formula & space group & case & functional & remark & result & experiment \\
\hline
hexagonal TaNb$_2$V$_3$N$_6$ & P$\bar{6}$ & - & PET-MAD-S 1.6 (machine-learned potential) & - & G$_{VRH}$ 187.2 GPa; polycrystalline Young's modulus (Hill) 465.6 GPa; elastic modulus C$_{11}$ 543.7 GPa; elastic modulus C$_{12}$ 216.4 GPa; elastic modulus C$_{13}$ 138.2 GPa; elastic modulus C$_{33}$ 650.7 GPa & - \\
polar orthorhombic ZrO$_2$ & - & N-for-O substitution (3-fold site), dopant: N, 6.25% & LDA & - & total spin magnetic moment of the cell 1 μ_B; maximum atom-resolved spin moment 0.566 μ_B & - \\
SD-Li$_2$PNO$_2$ & - & Ge-for-P substitution, 1 of 6 replaced & GGA-PBE & doubtful: it includes the strain energy of another functional's geometry & energy of substitution 4.47 eV & - \\
ordered Mg$_{0.5}$Zn$_{0.5}$Se & - & film, in (11$\bar{2}$0) orientation,, roughly 8 Å in thickness, a {110} face of the cubic parent, outermost selenium substituted with tellurium & PW91 & - & computed band gap 2.20 eV & - \\
trigonal ZrTi$_2$N$_3$ & P$\bar{3}$m1 & Mo-for-Zr substitution, 1 of 4 replaced & GGA-PBEsol & - & cell parameter a 3.036 Å; lattice parameter c 7.503 Å; average bond length at the dopant site (6 nearest neighbors) 2.221 Å; change in cell volume per atom -1.621 % & - \\
tetragonal TaZrCu(100) surface & I4mm & slab thickness = 4.3 Å & GGA-PBE & - & average DOS within approximately ±0.2 eV of the Fermi level 1.289 states/eV per atom & - \\
L12 LuPd$_3$ & - & Ti-for-Lu substitution, dopant: Ti, 12.5% & GGA-PBEsol & - & cell parameter a 3.999 Å; average bond length at the dopant site (12 nearest neighbors) 2.763 Å; change in cell volume per atom -1.435 % & - \\
orthorhombic Ca$_2$CuO$_3$ & Immm & - & GGA-PBEsol & - & cell parameter a 3.236 Å; cell length b 3.781 Å; lattice parameter c 12.04 Å; density ρ 4.322 g cm⁻³; mean nearest-neighbour (NN) spacing 2.038 Å; separation of the closest pair of atoms 1.891 Å & a = 3.259, b = 3.779, c = 12.239 Å (diffraction, on the paper's own axes), density 4.28 g/cm³ (single crystal, directly measured density) \\
orthorhombic Lu$_2$YN$_3$(010) surface & Immm & slab thickness = 9.6 Å & r²SCAN & - & ionization potential 3.22 eV & - \\
trigonal CoGe$_2$(10$\bar{1}$0) surface & P$\bar{3}$m1 & slab thickness = 10.5 Å & GGA-PBE & - & average DOS within approximately ±0.2 eV of the Fermi level 0.751 states/eV per atom & - \\
In8Sb7As & Fmm2 & - & PET-OMAD-S (machine-learned potential) & - & enthalpy of formation -0.09 eV/atom & - \\
orthorhombic HFeSe$_2$(100) surface & Pnma & slab thickness = 11.9 Å & GGA-PBE & doubtful: it includes the strain energy of another functional's geometry & surface energy γ 0.36 J m-2 & - \\